At the PBE level, ordered Sc0.5In0.5N [P4/mmm] (remark: without LO-TO splitting) shows a top zone-centre optical mode of 496 cm⁻¹.
At the PBEsol level, RbThCuS3 [Cmcm] shows an elastic-constant Debye temperature TD of 207.8 K.
At the PBE level, SrCaTiO4 [I4mm] (-2% biaxial strain in the (001) plane) shows a lattice parameter a of 3.810 Å, a c-axis length of 12.50 Å, a mass density of 4.385 g/cm^3, an average nearest-neighbour interatomic distance of 2.075 Å, a shortest Sr–neighbor distance in the first coordination shell of 2.407 Å and a longest Sr bond length in the first coordination shell of 2.703 Å.
According to WC, ordered Na0.5Li0.5AlO2 [Pc] has a theoretical Eg^dir of 4.273 eV.
At the PBEsol level, ordered Nb0.5Ta0.5Si [Pmm2] shows a lattice parameter a of 3.237 Å, a cell parameter along the b axis of 3.978 Å, a c-axis length of 4.857 Å, a mass density of 8.762 g/cm^3, an average nearest-neighbour interatomic distance of 2.645 Å and a shortest Ta–neighbor distance in the first coordination shell of 2.645 Å.
At the r2SCAN+D3(BJ) level, In4P3As [Cm] shows a directionally averaged hole effective mass (harmonic mean) of 0.141 m_0, an arithmetic mean of the Voigt and Reuss shear moduli of 33.00 GPa, a VRH-averaged elastic modulus E of 85.21 GPa, a Poisson's ratio (Voigt–Reuss–Hill average) of 0.291 and a Vickers hardness HV from an empirical formula of 4.984 GPa.
At the PET-MAD-S 1.6 (machine-learned potential) level, ordered Hg0.25Zn0.75Te [P3m1] (+1.5% biaxial strain in the (11-20) plane) shows an average volume per atom of 30.8 Å^3/atom.
According to r2SCAN, ordered NiGe0.25Si0.75 [Amm2] (+1.5% biaxial strain in the (001) plane, other dimensions held) has an average nearest-neighbour interatomic distance of 2.328 Å, a shortest Ni–neighbor distance in the first coordination shell of 2.317 Å and a longest Ni bond length in the first coordination shell of 3.011 Å.
According to PBE, GaAl2Sb3 [Cm] (Cm order) has a heat of formation of -0.16 eV per atom.
According to PBEsol, Li3N [P6/mmm] (-3% biaxial strain in the (10-10) plane) has a min. optical phonon freq. at Γ (imag. as negative) of -107.8 cm⁻¹ and an average high-frequency dielectric constant of 5.980.
At the PBEsol level, ordered AlAs0.2Sb0.8 [R3m] (+1% biaxial strain in the (0001) plane) shows an average volume per atom of 28.4 Å^3/atom.
According to rev-vdW-DF2, CrFeCl4 [Cm] (-2.4% biaxial strain in the (001) plane) has a magnetization M of 1.31 μ_B/atom.
At the PBEsol level, CoCuAl [Pmmm] shows a magnetization M of 0.43 μ_B/atom.
In the lab, CdCr2S4 (normal cubic spinel, Fd-3m) shows an ordered moment of 3 μB (single crystal, for Cr, 2 K, SQUID magnetometry). According to PBEsol, spinel CdCr2S4 [Fd-3m] (spins alternating (001) planes) has a maximum spin magnetic moment on a single atom of 2.602 μ_B and an energy relative to the FM-initialized state of 44.33 meV per Cr atom.
In the lab, CaMoO3 (Pnma) shows a volume of 11.84 Å³/atom (diffraction). At the r2SCAN level, cubic perovskite CaMoO3 shows an average volume per atom of 12.1 Å^3/atom.
According to SevenNet-0 (machine-learned potential), RhIrAl2 [P4/mmm] has an arithmetic mean of the Voigt and Reuss shear moduli of 40.69 GPa, a VRH-averaged elastic modulus E of 114.9 GPa, an elastic constant C11 of 253.9 GPa, an elastic constant C12 of 202.2 GPa, an elastic constant C13 of 200.0 GPa and an elastic constant C33 of 251.7 GPa.
At the r2SCAN level, AlScGa6N8 [C2/m] shows a mean distance between the aluminum site and the 6 closest atoms of 2.075 Å.
According to PET-OMAD-S (machine-learned potential), Al3B3N4As2 [Cm] has a heat of formation of -0.41 eV per atom.
At the PBE level, ordered Ba0.5Sr0.5ZrO3 [P4/mmm] (-0.75% biaxial strain in the (001) plane) shows a directionally averaged hole effective mass (harmonic mean) of 1.219 m_0.
According to PBEsol, MnFeNi6 [P4/mmm] has an electronic DOS in a window of about ±0.2 eV centered on the Fermi energy of 0.763 states/eV per atom, a spin polarisation near the Fermi level of -33.39 % and a maximum spin magnetic moment on a single atom of 3.211 μ_B.
At the r2SCAN level, 1T-TiSSe shows an electronic DOS in a window of about ±0.2 eV centered on the Fermi energy of 0.169 states/eV per atom and a mean magnitude of the group velocity on the Fermi surface of 2.829 10⁵ m/s.
At the PBE+D3(BJ) level, W3VS8 [Imm2] (+1% uniaxial strain along [100]) shows an average volume per atom of 17.2 Å^3/atom.
According to rVV10, W2Se3Te [Imm2] (Imm2 order with 36% unlike pairs) has an average volume per atom of 22.8 Å^3/atom.
At the PW91 level, TaN [P63mc] shows a density of states at the Fermi level of 0.225 states/eV per atom and a mean magnitude of the group velocity on the Fermi surface of 2.872 10⁵ m/s.
According to PBE, MgSnO3 [I4/mcm] has a mass density of 5.193 g/cm^3, an average nearest-neighbour interatomic distance of 2.094 Å, a lattice parameter a of 5.564 Å, a c-axis length of 7.892 Å and a mean distance between the tin site and the 6 closest atoms of 2.052 Å.
According to r2SCAN, Mn3Co2Ni [P-3m1] has an electronic DOS in a window of about ±0.2 eV centered on the Fermi energy of 0.660 states/eV per atom, a spin polarisation near the Fermi level of 77.53 % and a maximum spin magnetic moment on a single atom of 3.393 μ_B.
According to PBEsol, a sheet of InGaSe2 (+2% uniaxial strain along a shortest lattice vector) (remark: doubtful) has a CBM depth below vacuum of 4.53 eV.
According to HSE06, LiFeN [P63mc] (+1.5% uniaxial strain along [0001]) has a theoretical band gap of 0.96 eV.
According to PBE, ordered Cd0.5Zn0.5Te [Pmn21] (+2% biaxial strain in the (001) plane, other dimensions held) has a theoretical band gap of 0.62 eV.
At the PBEsol level, ordered Hf0.5Ti0.5CO4 [I-4m2] (at 1.5 GPa) shows a directionally averaged hole effective mass (harmonic mean) of 2.030 m_0.
As measured, unstrained TiC (Fm-3m) has a bulk modulus of 241 GPa (single crystal, 298 K). According to r2SCAN, TiC [Fm-3m] (on the lattice of TiN) has a bulk modulus B of 340 GPa.
At the LAK level, Si4C3Ge [Amm2] shows an electronic DOS in a window of about ±0.2 eV centered on the Fermi energy of 0.088 states/eV per atom.